We ran GGA-PBEsol on tetragonal GdCoAgB₂ in I-4m2 and found that its electronic density of states near the Fermi level (within about 0.2 eV) is 0.725 states/eV per atom, its spin polarisation near the Fermi level is -5.71 % and its highest spin moment of any atom is 6.817 Bohr magnetons.
When Au4InGe in R3 is calculated with r2SCAN meta-GGA, the volume is 19.2 Å3/atom.
When monoclinic TaNbO₅ in Pm is calculated with GGA-PBEsol, the calculated band gap is 1.71 eV.
When orthorhombic BaTiO₃ in Amm2 ((001) plane strained biaxially by +1.2%) is calculated with GGA-PBE, the volume is 13.7 Å3/atom. In experiments on unstrained BaTiO3 (Amm2), the volume is 12.85 Å³/atom (diffraction).
We ran DFT-LDA on Pt3NiSi4 in Pm (+2% biaxial strain in the (010) plane) and found that its calculated band gap is 0.00 eV.
We ran r²SCAN+D3(BJ)-ATM on CaO (under biaxial strain of +3% in the (001) plane, other dimensions fixed) and found that its total (electronic + ionic) dielectric constant is 17.2. Experimentally, unstrained CaO (NaCl type, Fm-3m) has a static permittivity of 12.
When orthorhombic Al₂GaP₃ in Imm2 is calculated with vdW-DF2, the volume is 22.1 Å3/atom.
We ran GGA-PBE on Ca2MgPbGe2 in P-4m2 (-2.4% biaxial strain in the (110) plane) and found that its energy difference ΔE with respect to the unstrained lattice is 8.704 meV/atom and its mean in-plane stress (negative in compression) is -2.066 GPa.
We ran optB88-vdW on trigonal ordered As₂Se₀.₅S₀.₅ in P-3m1 and found that its electronic density of states near the Fermi level (within about 0.4 eV) is 0.403 states/eV per atom.
We ran r2SCAN meta-GGA on In2GaPSb2 in I-4m2 and found that its wavenumber of the lowest-lying optical phonon at the Brillouin zone centre (negative if imaginary) is 48.32 cm^-1.
We ran GGA-PBEsol on rock-salt AlAs in Fm-3m ((001) plane strained biaxially by +3%) and found that its electronic density of states near the Fermi level (within about 0.2 eV) is 0.414 states/eV per atom, its Fermi velocity averaged over the Fermi surface is 7.312 10⁵ m/s, its energy difference ΔE with respect to the unstrained lattice is 19.20 meV/atom and its mean in-plane stress (negative in compression) is 5.127 GPa.
When rhombohedral Fe₄Co₃ in R3 is calculated with MEAM (force field), the GH is 61.43 GPa, the Young's modulus (Voigt–Reuss–Hill average) is 167.7 GPa, the elastic tensor component C11 is 321.6 GPa, the elastic tensor component C12 is 179.5 GPa, the elastic tensor component C13 is 130.5 GPa and the elastic tensor component C33 is 342.6 GPa.
We ran PET-OMat-S (machine-learned potential) on rock-salt MgSe and found that its incompressibility is 63 GPa. Experimentally, it has a bulk modulus of 62.8 GPa (powder, energy-dispersive X-ray diffraction under pressure).
We ran GGA-PBE on stishovite (SiO₂) in P4₂/mnm and found that its relative energy vs. the P6422 polymorph is 187.4 meV/atom.
We ran HSE06@PBE on an atomically thin sheet of In₅GaSe₆ and found that its calculated band gap is 2.43 eV.
We ran GGA-PBEsol on rhombohedral BiMn₂SbO₆ in R3 ((0001) plane strained biaxially by +2.25%) and found that its calculated band gap is 0.00 eV.